Calculated properties

Ti2PtNiSi2 [R3m] was studied in PET-OMat-S+D3(BJ) (machine-learned potential), where its energy of formation equals -0.84 eV per atom. Mo3Au5 [Cmmm] was studied in MS1 (remark: doubtful: it includes the strain energy of another functional's geometry), where its energy of formation equals 0.28 eV per atom. Within GGA-PBEsol, LuFeSi [I4/mmm] is found to have an energy of formation of -0.67 eV per atom. Within HSE, MnFe2Al intermetallic [F-43m, no. 216] (remark: not the ground state; doubtful: it includes the strain energy of another functional's geometry) is found to have an energy of formation of -0.06 eV per atom. Within LAK, uranium oxide (UO3) [Pm-3m, no. 221] (remark: doubtful: it includes the strain energy of another functional's geometry) is found to have an energy of formation of -3.48 eV per atom. Measurements on UO3 (Pm-3m) find a formation enthalpy of -1209 kJ/mol (298.15 K, evaluated calorimetric data). Within LAK, MgAl2O4 [Cmce] (remark: doubtful: it includes the strain energy of another functional's geometry) is found to have an energy of formation of -3.18 eV per atom. In experiments on MgAl2O4 (Fd-3m), the formation enthalpy is -3.404 eV/atom (298 K, NIST-JANAF thermochemical tables). Within r²SCAN-L, barium palladium germanide (BaPd3Ge) [Imma, no. 74] (remark: doubtful: it includes the strain energy of another functional's geometry) is found to have an energy of formation of -0.62 eV per atom. Within r²SCAN, W3TaS6Se2 [P3m1, no. 156] (remark: doubtful: it includes the strain energy of another functional's geometry) is found to have an energy of formation of -0.90 eV per atom. Within GGA-PBEsol, gold gallium selenide (AuGaSe2) [P-4m2, no. 115] is found to have an energy of formation of -0.26 eV per atom. Within BEEF-vdW, Au7Cu [I4/mmm] is found to have an energy of formation of -0.01 eV per atom. Within GGA-PBEsol, PdPt6 intermetallic [R-3m, no. 166] is found to have an energy of formation of 0.09 eV per atom. Within vdW-DF3-opt1, Ta3Nb4 intermetallic [R3m, no. 160] (remark: doubtful: it includes the strain energy of another functional's geometry) is found to have an energy of formation of 0.00 eV per atom. Within r²SCAN, Ta2MoWN2 [P21/m] is found to have an energy of formation of -0.86 eV per atom. Ga2AlB2P5 [R3m, no. 160] (R3m-ordered, unlike-pair fraction 29%) was studied in GAM (remark: doubtful: it includes the strain energy of another functional's geometry), where its energy of formation equals 0.02 eV per atom. Sr2Cu2ZnO2Se2 [I4/mmm, no. 139] was studied in LDA, where its energy of formation equals -1.70 eV per atom. Within PET-OMat-S (machine-learned potential), Mn4AuC2As [P-6m2, no. 187] is found to have an energy of formation of -0.08 eV per atom.